La$_3$Rh$_2$In$_3$ [C2/m, no. 12] / r2SCAN meta-GGA / volume 26 Å³/atom
ScTi$_3$Co$_{16}$Au$_4$ [P$\bar{4}$3m, no. 215] / SevenNet-0 (machine-learned potential) / volume 13 Å³/atom
LaBi$_2$Sn$_3$O$_6$Br$_3$ [Cm, no. 8] / HSE06 hybrid DFT / volume 20 Å³/atom
Pd$_3$Se$_4$ [C2/m, no. 12] / HSE06 hybrid DFT / volume 19 Å³/atom
2H-Au / GGA-PBEsol / volume 17 Å³/atom; vs experimental value: volume 17.77 Å³/atom (diffraction)
Cu$_4$In$_3$Bi [Pmm2, no. 25] / HSE06 hybrid DFT / volume 20 Å³/atom
InGaPSb [P3m1, no. 156] / r2SCAN meta-GGA / volume 27 Å³/atom
ScNaNb$_2$O$_7$ [C2, no. 5] / HSE06 hybrid DFT / volume 15 Å³/atom
Sc$_4$ZrRu$_5$ [P4/mmm, no. 123] / r2SCAN meta-GGA / volume 17 Å³/atom
TaVSi$_2$P$_2$ [P4mm, no. 99] / HSE06 hybrid DFT / volume 14 Å³/atom
ScGe$_2$ [Fddd, no. 70] / r2SCAN meta-GGA / volume 20 Å³/atom
Mg$_3$Ge$_2$ [P4$_3$2$_1$2, no. 96] / GGA-PBEsol / volume 20 Å³/atom
PtPdV$_6$SiGe$_3$ [Pm, no. 6] / r2SCAN meta-GGA / volume 14 Å³/atom
YNiZn$_3$ [P2$_1$/m, no. 11] / SevenNet-l3i5 (machine-learned potential) / volume 17 Å³/atom
Sr$_3$SiO [Imma, no. 74] / r2SCAN meta-GGA / volume 26 Å³/atom; vs experimental value: Sr3SiO (Pnma): volume 25.54 Å³/atom (diffraction)
MgTl2SiTeSe3 [Cm] / GGA-PBEsol / volume 27 Å³/atom